{"compound": "AuAg2Sn", "space_group": "Pmm2", "method": "SCAN", "DOS near E_F (about ±0.2 eV) [states/eV per atom]": 0.274}
{"compound": "AuPS4", "space_group": "I-4", "method": "PET-OMAD-S (machine-learned potential)", "remark": "doubtful: it relaxed to a cell whose proportions differ from the given one's by over 8%", "c44 [GPa]": 21.09, "Poisson's ratio (Voigt–Reuss–Hill average)": 0.226, "longitudinal sound speed in the polycrystalline material [km s⁻¹]": 3.220, "polycrystalline shear wave velocity [km s⁻¹]": 1.915, "elastic Debye temperature θ_D [K]": 227.0}
{"compound": "LuAl2GaO6", "space_group": "R3", "method": "MACE-MPA-0 (machine-learned potential)", "c44 [GPa]": 88.48, "Poisson's ratio (Voigt–Reuss–Hill average)": 0.298, "longitudinal sound speed in the polycrystalline material [km s⁻¹]": 6.937, "polycrystalline shear wave velocity [km s⁻¹]": 3.723, "elastic Debye temperature θ_D [K]": 571.8}
{"compound": "LiCaGa", "space_group": "P-6m2", "method": "r2SCAN", "lowest ω_opt(Γ) (< 0 if imaginary) [1/cm]": 48.69}
{"compound": "CoPt", "space_group": "Imm2", "method": "EAM (force field)", "B_0 [GPa]": 233}
{"compound": "TaNb2P3", "space_group": "Immm", "method": "PBEsol", "atomic volume [Å^3/atom]": 16}
{"compound": "ZrTiS4", "space_group": "I-4m2", "method": "PBEsol", "ρ_calc [g/cm^3]": 3.509, "mean nearest-neighbour (NN) spacing [Å]": 2.426, "lattice parameter a [Å]": 4.931, "c-axis lattice parameter [Å]": 10.40, "⟨d⟩ from the S site to its 3 NNs [Å]": 2.465}
{"compound": "CdMnTe2", "space_group": "Cm", "system": "+1.5% uniaxial deformation along [100]", "method": "PBE+U", "total magnetic moment per atom [Bohr magnetons per atom]": 0.0}
{"compound": "cubic BAs", "space_group": "F-43m", "system": "+1% biaxial strain in the (001) plane", "lab value": "unstrained BAs (cubic (zinc blende), F-43m): band gap = 1.82 eV (single crystal, 300 K, UV-visible absorption)", "method": "PBEsol", "theoretical VBM–CBM gap [eV]": 0.9}
{"compound": "PtAuSn6Bi2", "space_group": "C2", "method": "r2SCAN+rVV10", "theoretical VBM–CBM gap [eV]": 0.0}
{"compound": "cubic potassium niobium oxide", "lab value": "electronic permittivity = 4.69; KNbO3 (Amm2): refractive index = 2.2 (single crystal, at 633 nm); KNbO3 (orthorhombic, Amm2): size of the birefringence = 0.1789 (single crystal, at 532 nm)", "method": "PBEsol", "lowest ω_opt(Γ) (< 0 if imaginary) [1/cm]": -189.8, "mean electronic dielectric constant ε_∞": 6.476, "static refractive index n(0) averaged over directions": 2.545, "linear birefringence (e-ray index minus o-ray index)": 0.000}
{"compound": "Cd4SnS3Te2", "space_group": "I4mm", "method": "SevenNet-l3i5 (machine-learned potential)", "remark": "doubtful: it relaxed to a cell whose proportions differ from the given one's by over 8%", "ΔH_f [eV atom⁻¹]": -0.4}